- MgZn$_3$F$_8$ in Cm: r²SCAN linear pressure coefficient of E$_g$ 15.4 meV/GPa, calculated volumetric deformation potential of the energy gap -1.37 eV, calculated volume deformation potential of the minimum direct band gap -2.48 eV, bulk modulus 88.7 GPa
- SrAu$_2$S$_2$ in I4$_1$/amd: r2SCAN+rVV10 linear pressure coefficient of E$_g$ -90.4 meV/GPa, calculated volumetric deformation potential of the energy gap 3.93 eV, calculated volume deformation potential of the minimum direct band gap 4.71 eV, bulk modulus 43.4 GPa
- C$_8$H$_5$F in P2$_1$: r2SCAN+rVV10 linear pressure coefficient of E$_g$ -150 meV/GPa, calculated volumetric deformation potential of the energy gap 1.49 eV, calculated volume deformation potential of the minimum direct band gap 1.08 eV, bulk modulus 9.9 GPa
- IrPS in P213: r²SCAN linear pressure coefficient of E$_g$ -12.5 meV/GPa, calculated volumetric deformation potential of the energy gap 2.55 eV, calculated volume deformation potential of the minimum direct band gap -2.24 eV, bulk modulus 205 GPa
- Rb$_5$AgAs$_2$ in P6$_3$/mmc: r2SCAN+rVV10 linear pressure coefficient of E$_g$ 98.8 meV/GPa, calculated volumetric deformation potential of the energy gap -1.68 eV, calculated volume deformation potential of the minimum direct band gap -2.40 eV, bulk modulus 17.0 GPa
- Ba$_3$SeS$_2$ in P-3m1: r2SCAN+rVV10 linear pressure coefficient of E$_g$ -35.0 meV/GPa, calculated volumetric deformation potential of the energy gap 1.56 eV, calculated volume deformation potential of the minimum direct band gap 2.06 eV, bulk modulus 44.5 GPa
- beta-MoO$_3$: r²SCAN linear pressure coefficient of E$_g$ 123 meV/GPa, calculated volumetric deformation potential of the energy gap -3.11 eV, calculated volume deformation potential of the minimum direct band gap -3.11 eV, bulk modulus 25.2 GPa
- C$_8$H$_4$N$_2$O$_2$ in P2$_1$/c: r2SCAN+rVV10 linear pressure coefficient of E$_g$ -205 meV/GPa, calculated volumetric deformation potential of the energy gap 3.07 eV, calculated volume deformation potential of the minimum direct band gap 1.59 eV, bulk modulus 15.0 GPa
- ZnCoTe$_3$O$_8$ in C2: r2SCAN+U linear pressure coefficient of E$_g$ -99.2 meV/GPa, calculated volumetric deformation potential of the energy gap 5.07 eV, calculated volume deformation potential of the minimum direct band gap 5.09 eV, volume dependence of the magnetic moment, ∂ln m/∂ln V 0.01, bulk modulus 51.2 GPa
- C$_{16}$H$_{12}$I$_2$ in R-3m: r2SCAN+rVV10 linear pressure coefficient of E$_g$ -178 meV/GPa, calculated volumetric deformation potential of the energy gap 1.96 eV, calculated volume deformation potential of the minimum direct band gap 1.87 eV, bulk modulus 11.0 GPa
- CoGaCr4S8 in F-43m: r²SCAN linear pressure coefficient of E$_g$ 6.7 meV/GPa, calculated volumetric deformation potential of the energy gap -0.64 eV, calculated volume deformation potential of the minimum direct band gap -0.70 eV, volume dependence of the magnetic moment, ∂ln m/∂ln V 0.49, bulk modulus 95.1 GPa
- Ba2CaRhO6 in Fm-3m: r²SCAN linear pressure coefficient of E$_g$ 7.1 meV/GPa, calculated volumetric deformation potential of the energy gap -0.84 eV, calculated volume deformation potential of the minimum direct band gap -0.84 eV, volume dependence of the magnetic moment, ∂ln m/∂ln V 0.16, bulk modulus 119 GPa
- SrSnTeO$_6$ in P312: r²SCAN linear pressure coefficient of E$_g$ 45.2 meV/GPa, calculated volumetric deformation potential of the energy gap -3.98 eV, calculated volume deformation potential of the minimum direct band gap -4.27 eV, bulk modulus 88.1 GPa
- C3H4FeO5 in Pc: r2SCAN+U+rVV10 linear pressure coefficient of E$_g$ -65.1 meV/GPa, calculated volumetric deformation potential of the energy gap 1.52 eV, calculated volume deformation potential of the minimum direct band gap 1.52 eV, volume dependence of the magnetic moment, ∂ln m/∂ln V 0.00, bulk modulus 23.3 GPa
- YRhTe in F-43m: r²SCAN linear pressure coefficient of E$_g$ 62.9 meV/GPa, calculated volumetric deformation potential of the energy gap -6.66 eV, calculated volume deformation potential of the minimum direct band gap -6.66 eV, bulk modulus 106 GPa
- C$_{15}$H$_{22}$AlNO in P-1: r2SCAN+rVV10 linear pressure coefficient of E$_g$ -107 meV/GPa, calculated volumetric deformation potential of the energy gap 1.12 eV, calculated volume deformation potential of the minimum direct band gap 1.02 eV, bulk modulus 10.4 GPa
- Sr$_4$SnS$_5$ in I4: r2SCAN+rVV10 linear pressure coefficient of E$_g$ -106 meV/GPa, calculated volumetric deformation potential of the energy gap 5.47 eV, calculated volume deformation potential of the minimum direct band gap 3.44 eV, bulk modulus 51.7 GPa
- KNiH$_9$C$_2$O$_{10}$ in P-1: r2SCAN+U linear pressure coefficient of E$_g$ 35.4 meV/GPa, calculated volumetric deformation potential of the energy gap -1.17 eV, calculated volume deformation potential of the minimum direct band gap -3.14 eV, volume dependence of the magnetic moment, ∂ln m/∂ln V -0.02, bulk modulus 33.1 GPa
- Mg14FeCrO16 in Pmmm: r2SCAN+U linear pressure coefficient of E$_g$ -26.1 meV/GPa, calculated volumetric deformation potential of the energy gap 4.35 eV, volume dependence of the magnetic moment, ∂ln m/∂ln V 0.08, bulk modulus 166 GPa
- NaNbN$_2$ in R-3m: r²SCAN linear pressure coefficient of E$_g$ -5.7 meV/GPa, calculated volumetric deformation potential of the energy gap 0.76 eV, calculated volume deformation potential of the minimum direct band gap -1.11 eV, bulk modulus 133 GPa
- AgBiPtS$_3$ in P2$_1$2$_1$2$_1$: r²SCAN linear pressure coefficient of E$_g$ 39.7 meV/GPa, calculated volumetric deformation potential of the energy gap -1.56 eV, bulk modulus 39.2 GPa
- BaFeF$_5$ in P2$_1$/c: r2SCAN+U linear pressure coefficient of E$_g$ -23.3 meV/GPa, calculated volumetric deformation potential of the energy gap 1.26 eV, calculated volume deformation potential of the minimum direct band gap 1.26 eV, volume dependence of the magnetic moment, ∂ln m/∂ln V 0.00, bulk modulus 54.2 GPa
- BeS in P6$_3$mc: r²SCAN linear pressure coefficient of E$_g$ -22.0 meV/GPa, calculated volumetric deformation potential of the energy gap 2.14 eV, calculated volume deformation potential of the minimum direct band gap 0.70 eV, bulk modulus 97.4 GPa; vs measured: BeS (F-43m): bulk modulus = 105 GPa
- tetragonal Ag2RuF6 in #128: r²SCAN linear pressure coefficient of E$_g$ -45.5 meV/GPa, calculated volumetric deformation potential of the energy gap 0.68 eV, calculated volume deformation potential of the minimum direct band gap 0.59 eV, volume dependence of the magnetic moment, ∂ln m/∂ln V 0.01, bulk modulus 15.0 GPa